Computed values

Calculations on Al2PSb (R-3m) with DFT (LDA) yield a density of states within about 0.2 eV of the Fermi energy of 0.362 states/eV per atom and an average Fermi velocity of 8.778 10⁵ m/s. With DFT-PBE, we obtain for aluminum (at 10 GPa) a density of states within about 0.2 eV of the Fermi energy of 0.356 states/eV per atom, an average Fermi velocity of 14.74 10⁵ m/s, a G_Hill of 52.26 GPa, a Young's modulus (Voigt–Reuss–Hill average) of 137.1 GPa, an elastic tensor component C11 of 178.5 GPa and an elastic tensor component C12 of 92.68 GPa. Experimentally, Al (Fm-3m) at ambient pressure has a Young's modulus of 70 GPa (bulk). Experimentally, Al (fcc, Fm-3m) at ambient pressure has a shear modulus of 25 GPa (298 K), a C11 of 108 GPa (single crystal, 298 K) and a C12 of 62 GPa (single crystal, 298 K). Calculations on copper (at 4.5 GPa) with DFT-PBEsol yield a density of states within about 0.2 eV of the Fermi energy of 0.292 states/eV per atom, an average Fermi velocity of 11.04 10⁵ m/s, a G_Hill of 64.45 GPa, a Young's modulus (Voigt–Reuss–Hill average) of 173.4 GPa, an elastic tensor component C11 of 230.4 GPa and an elastic tensor component C12 of 165.5 GPa. Experimentally, Cu (Fm-3m) at ambient pressure has a shear modulus of 48.3 GPa (293 K, 99.9% purity) and a C12 of 121 GPa (single crystal, 300 K). Experimentally, Cu (cubic, Fm-3m) at ambient pressure has a C11 of 168.4 GPa (single crystal, 298 K). Experimentally, Cu (fcc, Fm-3m) at ambient pressure has a Young's modulus of 120 GPa. With AM05, we obtain for hcp rhenium a density of states within about 0.2 eV of the Fermi energy of 0.774 states/eV per atom. Calculations on cubic lanthanum dihydride (-1% biaxial strain in the (001) plane) with DFT-r2SCAN yield a density of states within about 0.2 eV of the Fermi energy of 0.302 states/eV per atom, an average Fermi velocity of 5.363 10⁵ m/s, a direction-averaged Drude plasma frequency of 3.996 eV, an ab-plane unscreened plasma frequency of 4.033 eV, a Drude plasma energy ħω_p along the c axis of 3.920 eV and a product of resistivity and electron mean free path, averaged over directions of 17.21 10⁻¹⁶ Ω m². Measurements on LaH2 (Fm-3m) find a plasma energy of 3.88 eV (film, ellipsometry). With DFT-PBEsol, we obtain for YZn5 (P6/mmm) a density of states within about 0.2 eV of the Fermi energy of 0.333 states/eV per atom, a G_Hill of 58.51 GPa, a Young's modulus (Voigt–Reuss–Hill average) of 145.2 GPa, an elastic tensor component C11 of 157.7 GPa, an elastic tensor component C12 of 58.10 GPa and an elastic tensor component C13 of 56.46 GPa. With PW91, we obtain for Hf2Ge (I4/mcm) (+0.75% biaxial strain in the (001) plane) a density of states within about 0.2 eV of the Fermi energy of 0.396 states/eV per atom. Calculations on D022 vanadium trialuminide (-2.4% uniaxial strain along [110], other dimensions held) with DFT-PBEsol (remark: doubtful) yield a density of states within about 0.2 eV of the Fermi energy of 0.196 states/eV per atom. Calculations on rock-salt ScS (Fm-3m) (+1% biaxial strain in the (111) plane) with RPBE yield a density of states within about 0.2 eV of the Fermi energy of 0.573 states/eV per atom, an average Fermi velocity of 6.776 10⁵ m/s, a direction-averaged Drude plasma frequency of 6.255 eV, an ab-plane unscreened plasma frequency of 6.252 eV, a Drude plasma energy ħω_p along the c axis of 6.261 eV and a product of resistivity and electron mean free path, averaged over directions of 9.095 10⁻¹⁶ Ω m². Calculations on B19 MoIr (Pmma) with vdW-DF (remark: doubtful: the average over energy may be far from the value at the Fermi level itself, and can even change the other way) yield a density of states within about 0.2 eV of the Fermi energy of 0.731 states/eV per atom. Calculations on Ta2VWC2 (P3m1) with DFT-r2SCAN yield a density of states within about 0.2 eV of the Fermi energy of 0.401 states/eV per atom, a G_Hill of 140.3 GPa, a Young's modulus (Voigt–Reuss–Hill average) of 359.1 GPa, an elastic tensor component C11 of 495.4 GPa, an elastic tensor component C12 of 165.3 GPa and an elastic tensor component C13 of 156.2 GPa. With DFT (LDA), we obtain for epsilon-ZrH2 (I4/mmm) (at 10 GPa) a density of states within about 0.2 eV of the Fermi energy of 0.162 states/eV per atom and an average Fermi velocity of 5.106 10⁵ m/s. With DFT-r2SCAN, we obtain for antiperovskite La3AlN (on the lattice of La3InN) a density of states within about 0.2 eV of the Fermi energy of 0.441 states/eV per atom. With DFT-r2SCAN, we obtain for TiMoN (P3m1) (on the lattice of TiMoC) a density of states within about 0.2 eV of the Fermi energy of 0.452 states/eV per atom, an average Fermi velocity of 4.817 10⁵ m/s, a direction-averaged Drude plasma frequency of 5.026 eV, an ab-plane unscreened plasma frequency of 4.905 eV, a Drude plasma energy ħω_p along the c axis of 5.260 eV and a product of resistivity and electron mean free path, averaged over directions of 10.43 10⁻¹⁶ Ω m². Calculations on SrGa2 (P6/mmm) with DFT-PBEsol yield a density of states within about 0.2 eV of the Fermi energy of 0.453 states/eV per atom, an average Fermi velocity of 5.289 10⁵ m/s, a direction-averaged Drude plasma frequency of 3.895 eV, an ab-plane unscreened plasma frequency of 4.323 eV, a Drude plasma energy ħω_p along the c axis of 2.853 eV and a product of resistivity and electron mean free path, averaged over directions of 19.67 10⁻¹⁶ Ω m². With DFT-PBEsol, we obtain for LaIn3 (Pm-3m) a density of states within about 0.2 eV of the Fermi energy of 0.491 states/eV per atom, a G_Hill of 33.21 GPa, a Young's modulus (Voigt–Reuss–Hill average) of 83.87 GPa, an elastic tensor component C11 of 97.75 GPa, an elastic tensor component C12 of 39.52 GPa and an elastic tensor component C44 of 36.26 GPa.